Computed values

Ti3Pd5 in P4/mmm | MEAM (force field) | volume 15.2 Å³/atom
SnTe2 in R-3m, under 2 GPa | r2SCAN+rVV10 | density of states within about 0.2 eV of the Fermi level 0.360 states/eV per atom
WTa2S2Se4 in Cm | rev-vdW-DF2 | volume 20.6 Å³/atom
Ru5Pt2Si2Ge2 in P3m1 | PET-OMat-S (machine-learned potential) | bulk modulus 190 GPa
TaVCo3Cu in R3m | GGA-PBEsol (remark: without LO-TO splitting) | top optical phonon 429 cm-1
alpha-cristobalite SiO2 in P41212 | BEEF-vdW | bulk modulus 19 GPa; vs lab value: bulk modulus = 16.4 GPa (α-cristobalite, 298 K, adiabatic, Voigt-Reuss-Hill average)
Al7P2As3Sb2 in R3m | PET-OMat-S (machine-learned potential) | lowest optical phonon at the zone centre (negative if imaginary) 35.50 cm⁻¹
Tl2GeClBr3 in Immm | r²SCAN | mean electron mass 0.16 m_e
Sr2CoWO6 in Fm-3m, under biaxial strain of +1.6% in the (001) plane, other dimensions fixed | GGA-PBEsol | density of states within about 0.2 eV of the Fermi level 0.441 states/eV per atom | spin polarisation near the Fermi level -99.29 % | largest spin moment on one atom 2.596 μB | energy relative to the unstrained cell 6.135 meV/atom | mean in-plane stress, positive in tension 5.148 GPa; vs lab value: unstrained Sr2CoWO6 (P21/c): ordered moment = 2.35 μB (powder, for Co, 4 K, neutron diffraction)
CsCl-type SrSe in Pm-3m | DD-RSH-CAM | calculated smallest direct gap 2.424 eV; vs lab value: SrSe (NaCl type, Fm-3m): smallest direct gap = 4.47 eV (single crystal, 2 K, direct gap at X point)
CsCl-type VRu, under 16 GPa | MS-PBEl | density of states within about 0.2 eV of the Fermi level 1.437 states/eV per atom | mean Fermi velocity 3.479 10⁵ m/s
TiSSe in Cm | r2SCAN+D3(BJ) | energy of formation -1.29 eV/atom